Computed values

Tm2O2S (space group P-3m1) by r²SCAN (remark: 4f levels left out) → calculated band gap E_g 3.46 eV
Bi2Mg2Te5 (space group P-3m1) by rev-vdW-DF2 → calculated band gap E_g 0.49 eV
CsAlMo2O8 (space group P-3m1) by HSE → calculated band gap E_g 5.59 eV
Sc2ZnSn (space group Fm-3m) by r²SCAN → calculated band gap E_g 0.00 eV
PdPt3S4 (space group Cmmm) by HSE → calculated band gap E_g 1.32 eV
RbTlS2 (space group I4/mcm) by r2SCAN+rVV10 → calculated band gap E_g 1.77 eV
GeO2 (space group Pa-3) by HSE → calculated band gap E_g 3.06 eV [observed: GeO2 (rutile, P42/mnm): band gap 4.68 eV (10 K, optical absorption)]
CdZnSe2 (space group P3m1) by r2SCAN+rVV10 → calculated band gap E_g 1.13 eV [observed: CdZnSe2 (alloy, F-43m): band gap 2.1 eV (experimental value quoted from Adachi's 2009 compilation)]